## monoclinic RhNi₅Cu₆ intermetallic (space group P2/m)
PBEsol results
speed of sound (longitudinal, polycrystalline): 5.512 km/s
speed of sound (shear waves, polycrystal): 2.671 km/s
elastic-constant Debye temperature T_D: 400.4 K

## orthorhombic radium palladium oxide (RaPdO₂) (space group Cmcm)
r2SCAN results
unit-cell parameter a: 5.949 Å
b-axis lattice constant: 9.456 Å
unit-cell parameter c: 5.303 Å

## monoclinic Ca₂La₂Pd₂CuAg (space group Cm)
PET-OMat-S (machine-learned potential) results
cell volume per atom: 26 A^3/atom

## tetragonal Pd₉Al₂Bi intermetallic (space group P4/mmm)
PBEsol results
N(E) within ~0.4 eV of E_F: 0.566 states/eV per atom

## GaAlAs2 (space group P-3m1), (11-20) surface, 5.6 Å film
PBEsol results
remark: doubtful: the cell's symmetry or starting geometry may have kept it from a lower structure
electron work function: 5.2 eV

## orthorhombic Sr₄BiSbO (space group Cmcm)
M06-SX results
remark: doubtful: it includes the strain energy of another functional's geometry
energy of mixing ΔE_mix (reference states: Sr₄Bi₂O and Sr₄Sb₂O, both in space group I4/mmm): 1.068 meV/atom

## orthorhombic V₃Cu intermetallic (space group Cmmm), (010) surface plane, 3.9 Å film
HISS results
N(E) within ~0.2 eV of E_F: 0.610 states/eV per atom

## orthorhombic Cd₂Zn₂S₃Se (space group Amm2), point defect I_S (site 2 of 2), 1 in 12
HSE06 results
remark: doubtful: it includes the strain energy of another functional's geometry
substitution energy E_sub: 2.0 eV

## orthorhombic CuSn₄ intermetallic (space group Ccce)
SOGGA results
N(E) within ~0.4 eV of E_F: 0.421 states/eV per atom

## tetragonal calcium yttrium arsenide (CaY₂As₂) (space group P4/mbm), (101) surface plane, 10.5 Å film
PBEsol results
electron work function: 3.2 eV

## Cd3Zn4Te7 (space group P1), Bi substituting for Te (site 3 of 7), 1 in 14
PBEsol results
remark: doubtful
substitution energy E_sub: 1.7 eV

## tetragonal barium palladium silicide (BaPdSi₃) (space group I4mm), (100) surface plane, 6.6 Å film
r²SCAN+SOC results
E_surf: 0.8 J m⁻²

## monoclinic Cu₂Ni₃Sn₂ intermetallic (space group Cm)
MACE-MPA-0 (machine-learned potential) results
G_VRH: 17.11 GPa
E_Hill: 48.27 GPa
Hill-averaged Poisson ratio: 0.410
speed of sound (longitudinal, polycrystalline): 3.703 km/s
speed of sound (shear waves, polycrystal): 1.443 km/s
elastic-constant Debye temperature T_D: 194.9 K

## tetragonal silver tin selenide (Ag₄SnSe₅) (space group I4/m), neutral point defect Se_Ag, 40-atom cell
HSE06 results
N(E) within ~0.4 eV of E_F: 0.331 states/eV per atom

## cubic ScRhZn₄ intermetallic (space group F-43m), neutral point defect Vac_Sc, 24-atom cell
HSE06 results
calculated E_LUMO − E_HOMO: 0.000 eV

## monoclinic Zr₂NiCu intermetallic (space group P2₁/m), (010) surface plane, 4.1 Å film
PBEsol results
N(E) within ~0.2 eV of E_F: 0.855 states/eV per atom

## Sr3Sn5 (space group Cmcm)
r2SCAN results
unit-cell parameter a: 10.73 Å
b-axis lattice constant: 8.682 Å
unit-cell parameter c: 10.91 Å
experimental value: a = 10.61, b = 8.557, c = 10.892 Å (diffraction, on the paper's own axes)

## triclinic niobium carbide (Nb₅C₂) (space group P-1), neutral point defect Vac_Nb (site 1 of 3), 28-atom cell, C-rich
PET-OMat-S (machine-learned potential) results
defect formation energy: 2.9 eV

## β-USi2 (space group P6/mmm), (11-20) surface, 10.0 Å film
PBEsol results
N(E) within ~0.2 eV of E_F: 2.019 states/eV per atom
electron spin polarization in an energy window around E_F: 53.41 %
max. atomic spin moment m_s: 1.674 Bohr magnetons

## tetragonal MnCo₃Ga₄ intermetallic (space group P4/mmm), point defect Ir_Co (8-fold site), 1 in 12
PBEsol results
substitution energy E_sub: 0.1 eV

## monoclinic MgCdSSe (space group Pm), (010) surface plane, 10.4 Å film
HSE06 results
IP: 6.7 eV

## Ba2Sr2Se3Te (space group Pmmm)
LDA results
cell volume per atom: 33 A^3/atom

## monoclinic yttrium scandium gallium nitride (YSc₅Ga₂N₈) (space group Cm), point defect Si_Ga (6-fold site), 1 in 6
r2SCAN results
unit-cell parameter a: 13.80 Å
b-axis lattice constant: 3.195 Å
unit-cell parameter c: 10.63 Å
ΔV_atom/V_atom: 0.083 %

## Pb7SnS8 (space group P4/mmm)
HSE06 results
calculated max. energy gap near E_F: 0.327 eV
calculated E_LUMO − E_HOMO: 0.327 eV